First-principles data

[r²SCAN+U+rVV10] MoOBr2 in C2/m: largest local moment = 1.52 μB, magnetization = 0.00 T, energy gain of the FM state over the most stable alternative spin configuration = -12 meV per magnetic atom
[r²SCAN+rVV10] tetragonal chalcocite (cuprous sulfide), without spin polarization: calculated density = 6.14 g/cc, cohesive energy of the solid = 3.98 eV/atom; vs measured: Cu2S (phase not stated): cohesive energy = 3.55 eV per atom (heats of formation); Cu2S (tetragonal, P41212): density = 5.93 g/cm³ (quenched high-pressure form, specific gravity)
[HSE06] V4O5 in I4/m: V/N = 10.0 Å³ per atom
[r²SCAN] triclinic NiAl3O6 in P1: calculated density = 4.52 g/cc, signed distance to the hull of all other phases (positive above) = 42 meV atom⁻¹, cohesive energy of the solid = 5.95 eV/atom
[r²SCANh] tetragonal VTcO4 in I41md: magnetic moment per atom = 0.00 μ_B/atom
[r²SCAN] tetragonal Ti3W5Ru2 in P4/mmm: ΔE_f = -0.36 eV/atom
[r²SCAN+rVV10] monoclinic Ga3CrTe6 in P21/m: ΔE_f = -0.38 eV/atom
[r²SCAN+rVV10] monoclinic AlSiNSeF2 in P21/c: ΔE_f = -2.23 eV/atom
[PBEsol+DMFT at 600 K] orthorhombic CsNiO2 in Cmce, double counting: following, bands: pbesol, kelvin: 600: share of the density of states projected onto magnetic ions at the poorer edge of that gap = 63 %
[r²SCAN] orthorhombic ZnIn2As2Te in Imm2: V/N = 28.5 Å³ per atom
[HSE06] trigonal BaOs2O6 in P-31m: calculated band-gap energy = 2.14 eV
[r²SCAN+rVV10] SrAu4S3 in P21/m: V/N = 23.4 Å³ per atom
[r²SCAN+rVV10] orthorhombic boron subarsenide in Cmce: B_0 = 178 GPa; vs measured: B6As (R-3m): bulk modulus = 150 GPa (powder, 300 K, synchrotron X-ray diffraction in a diamond anvil cell)
[r²SCAN+U] spinel MnFe2O4 in Fd-3m, (310) surface: surface energy γ = 1.44 J/m2
[r²SCAN] Cs2EuO2 in P-1 (remark: the magnetic order is undecided): largest local moment = 6.08 μB, magnetization = 0.32 T, modulus of the electron spin polarization P(E_F) = 70 %, energy gain of the FM state over the most stable alternative spin configuration = 2 meV per magnetic atom
[r²SCAN+rVV10] Al2HfS5 in P-1: ΔE_f = -1.40 eV/atom
[r²SCAN] orthorhombic Ag2ZrGa in Pmma: calculated density = 8.55 g/cc, signed distance to the hull of all other phases (positive above) = 22 meV atom⁻¹, cohesive energy of the solid = 3.91 eV/atom, D(E_F) = 0.40 per eV per atom
[r²SCAN+U] monoclinic ordered In0.5Ga0.5VO3 in C2/m: calculated density = 5.47 g/cc, signed distance to the hull of all other phases (positive above) = 77 meV atom⁻¹
[r²SCAN+rVV10] orthorhombic FeGeS2 in C222: magnetic moment per atom = 0.00 μ_B/atom
[r²SCAN+rVV10] Sn2BiF in P-1: calculated density = 6.78 g/cc, signed distance to the hull of all other phases (positive above) = 36 meV atom⁻¹, cohesive energy of the solid = 3.47 eV/atom, D(E_F) = 0.04 per eV per atom
[r²SCAN] tetragonal NbCr4Al7 in P4/mmm: magnetic moment per atom = 0.00 μ_B/atom
[r²SCAN] monoclinic SrCu2F6 in P21/c: calculated minimum direct band gap = 1.73 eV
[r²SCAN] monoclinic Y2TiN2 in Cm: ΔE_f = -1.58 eV/atom
[r²SCAN] orthorhombic Sr3Co2Rh2 in Immm: V/N = 24.5 Å³ per atom
[r²SCAN+rVV10] trigonal TiAuP in P3m1: ΔE_f = -0.59 eV/atom
[r²SCAN+rVV10] trigonal Zn3AlSb3 in P3: calculated density = 5.89 g/cc, signed distance to the hull of all other phases (positive above) = 46 meV atom⁻¹, cohesive energy of the solid = 2.51 eV/atom, D(E_F) = 0.12 per eV per atom
[r²SCAN+rVV10] tetragonal BeGa2Te2 in I41/amd: ΔE_f = -0.29 eV/atom
[r²SCAN+U] Ti2GeO3 in C2/m: calculated density = 4.53 g/cc, signed distance to the hull of all other phases (positive above) = 91 meV atom⁻¹, D(E_F) = 0.07 per eV per atom
[r²SCAN] RuO2 in Pa-3, no spin: ΔE_f = -1.12 eV/atom; vs measured: RuO2 (P42/mnm): formation enthalpy = -305.1 kJ/mol (298 K, Kubaschewski thermochemical tables)
[r²SCAN] CuAlTe2 in I-42d, (101) surface: surface energy γ = 0.43 J/m2
[r²SCAN] orthorhombic Ti2NbMo in Pmmm: B_0 = 152 GPa
[r²SCAN] orthorhombic W2Fe6C (110) in Pmmm: surface energy γ = 2.79 J/m2